First-principles data

Task: estimate the rev-vdW-DF2 result for monoclinic In6Se5S [Cm, No. 8].
Answer: V/N 29.3 Å3/atom

Q: What does rSCAN give for hexagonal diamond silicon?
A: The V/N is 20.1 Å3/atom.
In the lab, Si (Fd-3m) shows a volume of 20.02 Å³/atom (298 K, diffraction).

Task: estimate the LDA result for B2NAs [P-4m2].
Answer: V/N 9.3 Å3/atom

Task: estimate the GGA-PBEsol result for monoclinic LaAu3SiAl [P2/m, No. 10] (-4.5% uniaxial strain along [100]).
Answer: V/N 18.7 Å3/atom

Task: estimate the GGA-PBEsol result for orthorhombic La2NiO4 [Fmmm, No. 69].
Answer: V/N 13.0 Å3/atom
In the lab, La2NiO4 (Cmce) shows a volume of 13.44 Å³/atom (diffraction).

Q: What does r²SCAN give for hexagonal Ir11Ni [P-6m2, No. 187] (at 6 GPa)?
A: The V/N is 13.8 Å3/atom.

Task: estimate the GGA-PBEsol result for tetragonal BaMg3Al2Nb2O12 [I4mm, No. 107].
Answer: V/N 12.5 Å3/atom

Task: estimate the GGA-PBEsol result for monoclinic SnGeSiN4 [Cm, No. 8].
Answer: V/N 10.4 Å3/atom